Simulation summary

Within r2SCAN+D3(BJ)-ATM, iodine replacing tellurium (I_Te) (next to 1 Te) in BaThTe4 (C2/m, No. 12) (1 out of 24) (remark: doubtful) is found to have a ΔE_sub of -0.32 eV. A neutral Te vacancy (site 3 of 7) in GeBiSb3Te7 (P3m1) (36-atom cell, from the pure elements) was studied in rev-vdW-DF2 (remark: doubtful), where its formation energy E_f equals 1.63 eV. Within DFT (PBE), a (0 0 1)-oriented surface of CdAs (Pbca, No. 61) (slab thickness = 4.1 Å) is found to have an avg. NN distance rNN of 2.564 Å, a vertical distance between the film's topmost and bottommost nuclei of 2.002 Å and a minimum atomic pair distance r_min of 2.547 Å. A (1 0 0)-oriented surface of CsMoFeP2 (I-4m2, No. 119) (slab thickness = 5.9 Å) was studied in DFT (PBE), where its net magnetization equals 0.47 μB/atom. Within TPSS, Sr2HfZrO6 (I4/m, No. 87) is found to have a calculated band gap of 4.03 eV. The (10-10) surface of CdMn3Te4 (P-3m1) (11.0 Å film) was studied in RPBE (remark: not the ground state), where its calculated band gap equals 0.00 eV. Within DFT (PBEsol), Bi substituting for Ge (next to 2 Ge, 2 Ni and 4 Pd) in PdNiGeSi (Pm) (1 in 8) is found to have a ΔE_sub of 1.52 eV. A neutral hafnium vacancy (V_Hf) in HfSeTe (P3m1, No. 156) (periodic cell with 27 atoms) was studied in r2SCAN+D3(BJ), where its average displacement of first-nearest-neighbor atoms away from the defect site equals 0.135 Å and its maximum change in position of a host atom equals 0.486 Å. Within PET-OMat-S+D3(BJ) (machine-learned potential), FeOCl-type titanium nitride bromide is found to have an atomic volume of 18.0 Å³/atom. Measurements on it find a volume of 18.26 Å³/atom (diffraction). A (11-20)-oriented surface of CaHfNP (R3m, No. 160) (slab thickness = 7.0 Å) was studied in DFT (PBE), where its electron affinity (EA) equals 2.91 eV. Within HSEsol, a (1 0 1)-oriented surface of indium monotelluride (I4/mcm, No. 140) (slab thickness = 5.4 Å) is found to have an electron affinity (EA) of 4.02 eV. Within DFT (PBEsol), a (1 0 0)-oriented surface of HgZn2SeTe2 (Imm2, No. 44) (slab thickness = 4.3 Å) is found to have an electron affinity (EA) of 3.80 eV. Within revPBE+D3, a (11-20)-oriented surface of MgZnSe2 (P3m1, No. 156) (slab thickness = 8.3 Å) is found to have an electron affinity (EA) of 3.56 eV. Within DFT (PBE), a (10-10)-oriented surface of WTiC2 (R-3m, No. 166) (slab thickness = 4.4 Å) is found to have a γ_surf of 3.38 J m⁻². Within DFT (PBEsol), Ge2STe (R3m, No. 160) is found to have a calculated band gap of 0.37 eV. Within WC, a neutral arsenic vacancy (V_As) (site 2 of 4) in Ga3AlAs4 (Pm, No. 6) (periodic cell with 32 atoms) (remark: doubtful) is found to have a cell spin magnetic moment of 0.483 μ_B and a largest single-site spin moment (m_max) of 0.081 μ_B. Within DFT (PBEsol), zirconium replacing tantalum (Zr_Ta) (12-fold site) in Ta3B4 (Immm, No. 71) (1 out of 15) is found to have an electronic density of states near the Fermi level (within about 0.4 eV) of 0.254 states/eV per atom. ZrTiCl8 (P2, No. 3) was studied in DFT-LDA, where its formation energy equals -2.06 eV/atom. A neutral nitrogen vacancy (V_N) (site 1 of 4) in InAl3N4 (P3m1, No. 156) (periodic cell with 32 atoms) was studied in DFT (PBEsol) (remark: doubtful), where its cell spin magnetic moment equals 0.496 μ_B and its largest single-site spin moment (m_max) equals 0.015 μ_B. A neutral aluminum vacancy (V_Al) (site 2 of 2) in PbAl2SnO6 (R3, No. 146) (periodic cell with 40 atoms) was studied in DFT (PBE) (remark: doubtful: the moment doesn't fit the electron count, so bands are partly filled on this k-mesh), where its cell spin magnetic moment equals 0.788 μ_B and its largest single-site spin moment (m_max) equals 0.146 μ_B. A sheet of WS2 (P63/mmc) (5 layers) was studied in HSE03, where its IP equals 5.37 eV. When WS2 (R3m) is measured, the ionisation energy is 5.74 eV (film, 1 layer). A (1 0 0)-oriented surface of FeYAsS (P4/nmm, No. 129) (slab thickness = 8.9 Å) was studied in DFT (PBEsol), where its electron work function equals 4.65 eV. A neutral aluminum vacancy (V_Al) (site 1 of 4) in Al4HfZrC5 (R3m, No. 160) (periodic cell with 33 atoms) was studied in r2SCAN meta-GGA, where its electronic density of states near the Fermi level (within about 0.4 eV) equals 0.248 states/eV per atom. Within LAK, ZrTi2 (P-6m2, No. 187) is found to have an electronic density of states near the Fermi level (within about 0.4 eV) of 0.967 states/eV per atom.